Crystal  Space group  System  Functional  Result  measured
NbMo  No. 65  -  r2SCAN  volume per atom 16.7 Å³ per atom  -
orthorhombic SrCuO2  -  at 15 GPa  SG4  calculated band-gap energy 0.00 eV  SrCuO2 (Cmcm) at ambient pressure: band gap 1.42 eV (single crystal, 300 K, polarized absorption)
Nb2GeAs3  P-4m2  -  r2SCAN  density 7.698 g/cc; mean NN distance 2.690 Å; unit-cell parameter a 3.646 Å; lattice constant c 7.843 Å; average nearest-neighbor distance at the 9-coordinate Nb site 2.752 Å  -
ScIrAl  No. 189  -  PBEsol  volume per atom 16.8 Å³ per atom  -